Calculated properties

PBEsol predicts that Hg3Be2S5 in R3m (-2% uniaxial strain along [0001]) has a theoretical band-gap energy of 0.26 eV.
HSE06 gives Ce2PdPt5Al4 in Cmmm a theoretical band-gap energy of 0.00 eV.
HSE06 gives BeCu2SnSe4 in Fmm2 (remark: doubtful) a theoretical band-gap energy of 0.62 eV.
HSE06 gives Cr2TaNbC4 in Imma (ordered Imma structure with 62% unlike-atom pairs) (remark: not the ground state) a theoretical band-gap energy of 0.00 eV.
MS0 predicts that Mg2AsBiO6 in R3 (using the Mg2ScBiO6 cell parameters) has a theoretical band-gap energy of 2.63 eV.
HSE06+D3(BJ) predicts that AuC4P3 in Ima2 has a theoretical band-gap energy of 0.00 eV.
r2SCAN predicts that GaAl4B3As8 in Cm has a theoretical band-gap energy of 0.78 eV.
PBEsol predicts that CrCo2B4 in Immm has a theoretical band-gap energy of 0.00 eV.
WC gives Ge4SeTe3 in Pm a theoretical band-gap energy of 0.32 eV.
PBEsol predicts that MoPt5 in P4/mmm (using the CrPt5 cell parameters) has a theoretical band-gap energy of 0.00 eV.
PBE0@PBE gives cesium auride in Pm-3m (pressure: 2 GPa) a theoretical band-gap energy of 1.47 eV. Experiment gives CsAu (CsCl type, Pm-3m) at ambient pressure an optical gap of 2.6 eV (298 K).
HSE06 predicts that Y5ScIn2O2 in Amm2 has a theoretical band-gap energy of 0.00 eV.
r2SCAN gives CuYS2 in P-4m2 a theoretical band-gap energy of 1.61 eV.
HSE06 predicts that TiCr2AlC2 in P63/mmc (+1% uniaxial strain along [0001]) has a theoretical band-gap energy of 0.00 eV.
MS2 predicts that NbCo3Si2 in P4/mmm has a theoretical band-gap energy of 0.00 eV.
PBE0 predicts that ε-iron monosilicide (pressure: 12 GPa) has a theoretical band-gap energy of 1.94 eV. Measurements on FeSi (cubic B20, P213) at ambient pressure find a band gap of 0.07 eV (single crystal, 10 K, infrared reflectivity with Kramers-Kronig analysis).
HSE12s predicts that HfTiGe2O8 in Imm2 ((001) biaxial strain, ε_∥ = +1.5%, ε_⊥ = 0) has a theoretical band-gap energy of 3.76 eV.
HSE06 gives BaPbTi2O6 in Pmm2 a theoretical band-gap energy of 3.31 eV.
vdW-DF-cx predicts that Rb5CuBiAs in R3m has a theoretical band-gap energy of 0.26 eV.
r²SCANh predicts that MgCd3SSe3 in P3m1 ((0001) biaxial strain, ε_∥ = -4.5%, ε_⊥ = 0) has a theoretical band-gap energy of 2.17 eV.
CAM-B3LYP predicts that Cd3Mg3S2Se4 in P3m1 (-3% strain applied along the [11-20] axis) has a theoretical band-gap energy of 4.76 eV.
rSCAN gives PtPdGeSi in Pm a theoretical band-gap energy of 0.00 eV.
PBEsol+D3(BJ) gives krypton difluoride in Fm-3m (pressure: 4 GPa) (remark: doubtful: a missing or small moment may come from starting with too little spin, or none) a theoretical band-gap energy of 0.00 eV.
PBEsol+DMFT gives CoNiInSb in Pmma ((100) in-plane biaxial strain of -3%) a theoretical band-gap energy of 0.00 eV.